First-principles data

Compound & Space group & Case & Theory & Remark & Result & expt. \\
\hline
Sn$_{4}$NbS$_{8}$Se$_{2}$ & P3m1 & - & MACE-MPA-0 (machine-learned potential) & doubtful: it includes the strain energy of another functional's geometry & formation energy -0.5 eV per atom & - \\
Bi$_{4}$S$_{2}$SeTe$_{3}$ & Imm2 & - & GGA-PBEsol & - & volume 30 Å³ per atom & - \\
Mn$_{3}$Co$_{2}$ & C2/m & - & GGA-PBEsol & not the ground state; doubtful & lowest optical phonon at the zone centre (negative if imaginary) 37.72 cm⁻¹ & - \\
Ni$_{7}$Ta & C2/m & spin-polarized, FM & r²SCAN & - & density of states within about 0.4 eV of the Fermi level 1.051 states/eV per atom; spin polarisation near the Fermi level -43.14 %; largest spin moment on one atom 0.678 μB & - \\
NaP$_{3}$O$_{8}$ & C2/m & [001] axis strained uniaxially by -1% & HSE & - & lattice constant a 7.576 Å; lattice constant b 4.841 Å; lattice constant c 7.409 Å; density 2.982 g/cm³; mean distance to the nearest neighbour 1.601 Å; shortest distance from P to its first shell of neighbours 1.462 Å & - \\
Cu$_{3}$Pt$_{6}$WMo$_{2}$ & Cmmm & +2% (001) biaxial strain & r²SCAN & - & volume 15 Å³ per atom & - \\
TaB$_{3}$ & R$\bar{3}$m & - & PET-OMat-S (machine-learned potential) & - & elastic constant C44 89.87 GPa; Poisson's ratio (Hill average) 0.287; longitudinal speed of sound in a polycrystal 6.709 km/s; transverse speed of sound in a polycrystal 3.666 km/s; elastic Debye temperature 585.4 K & - \\
Cu$_{2}$Au$_{3}$ & P$\bar{3}$m1 & - & MACE-MPA-0 (machine-learned potential) & without LO-TO splitting & highest zone-center phonon 183 cm⁻¹ & - \\
Mg$_{4}$SSe$_{3}$ & Amm2 & under biaxial strain of +3.6% in the (001) plane, other dimensions fixed & HSE & - & electron effective mass 0.22 electron masses & - \\
BAlPSb & I2$_{1}$2$_{1}$2$_{1}$ & - & GGA-PBEsol & - & volume 19 Å³ per atom & - \\
Al$_{7}$AsSb$_{6}$ & I$\bar{4}$m2 & - & AM05 & - & calculated smallest direct gap 0.988 eV & - \\
rhombohedral AlTiO3 & R-3, rhombohedral & +1% (0001) biaxial strain & mBEEF & - & magnetic moment 0.2 μB per atom & - \\
Bi$_{2}$Hg$_{3}$S$_{2}$Cl$_{8}$ & C2/m & - & rev-vdW-DF2 & doubtful & hole mass (harmonic mean over directions) 3.194 m_e & - \\
Fe$_{5}$W & P$\bar{6}$2m & - & r²SCAN & doubtful & volume 11 Å³ per atom & - \\
Ta4Pd & I4/m & at 5 GPa & r²SCAN & - & density of states within about 0.2 eV of the Fermi level 0.829 states/eV per atom & - \\
Ir$_{6}$Hf$_{3}$ScY$_{2}$ & Immm & - & r2SCAN+SOC & - & density of states within about 0.4 eV of the Fermi level 0.571 states/eV per atom & - \\
ZrPt2S2Se4 & P3m1 & - & r2SCAN+D3(BJ) & - & density 7.288 g/cm³; mean distance to the nearest neighbour 2.518 Å; lattice constant a 3.688 Å; lattice constant c 16.66 Å; mean distance from the Zr site to its 6 nearest neighbours 2.619 Å & - \\
Ru$_{6}$AgPt & P2/m & - & LDA (VWN) & - & density of states within about 0.2 eV of the Fermi level 0.919 states/eV per atom & - \\
Ga$_{2}$TeSe$_{2}$ & P1 & +1.2% (001) biaxial strain & r²SCAN & - & volume 28 Å³ per atom & unstrained Ga2TeSe2 (I41md): volume = 28.26 Å³/atom (diffraction) \\
TaW3Cu2 & Cmmm & +3% uniaxial strain along [010] & optB88-vdW & - & density of states within about 0.2 eV of the Fermi level 0.718 states/eV per atom; energy relative to the unstrained cell 10.02 meV/atom; uniaxial stress, positive in tension 7.208 GPa & - \\
ZnLaGeI & R$\bar{3}$m & +1.2% (0001) biaxial strain & HSE06+D3 & - & strain normal to the (0001) plane -0.687 % & - \\
MnB4 & Pnnm & +1.5% uniaxial strain along [100] & GGA-PBEsol & - & volume 7 Å³ per atom & unstrained MnB4 (C2/m): volume = 7.33 Å³/atom (diffraction) \\
C$_{4}$H$_{10}$F$_{4}$GeS$_{2}$ & P2$_{1}$/c & under 3 GPa & rVV10 & doubtful: two programs disagree under rVV10 & electron effective mass 3.57 electron masses & - \\
MnIr & P4/mmm & applied [110]–[001] shear of +2.4% & HSE & - & density of states within about 0.4 eV of the Fermi level 0.676 states/eV per atom; spin polarisation near the Fermi level -23.22 % & - \\
GaAl$_{4}$NP$_{4}$ & Imm2 & uniaxial [001] strain of +2%, laterally clamped & GFN1-xTB (tight binding) & - & energy relative to the unstrained cell 2.485 meV/atom; uniaxial stress, positive in tension 1.995 GPa & - \\
AlInCaSe$_{4}$ & I$\bar{4}$ & +1% (100) biaxial strain & OFR2 & - & volume 28 Å³ per atom & - \\
CdGa3 & Cmmm & +2% uniaxial strain along [010] & r2SCAN+D4 & - & density of states within about 0.2 eV of the Fermi level 0.336 states/eV per atom; mean Fermi velocity 12.39 10⁵ m/s & - \\
GaAgMg$_{2}$Te$_{3}$Se & Cm & Cm configuration, 50% heteroatomic pairs & GGA-PBEsol & - & energy relative to the Cm order with 67% unlike pairs 13.86 meV/atom & - \\
SnCs$_{2}$Br$_{4}$I$_{2}$ & I4/mmm & - & GGA-PBEsol & without LO-TO splitting & highest zone-center phonon 199 cm⁻¹ & - \\
BiAuTe & C2/c & +2.4% (001) biaxial strain & GGA-PBEsol & doubtful: it relaxed to a cell whose proportions differ from the given one's by over 8% & energy relative to the unstrained cell 7.848 meV/atom; mean in-plane stress, positive in tension 2.034 GPa & - \\
Al$_{2}$Co$_{4}$FeW & R$\bar{3}$m & - & r²SCAN & - & density 9.133 g/cm³; mean distance to the nearest neighbour 2.468 Å; lattice constant a 4.087 Å; lattice constant c 19.97 Å; mean distance from the W site to its 8 nearest neighbours 2.510 Å & - \\
Pd$_{3}$Ni$_{3}$V$_{2}$ & Fmmm & - & optB88-vdW & - & magnetic moment 0.3 μB per atom & - \\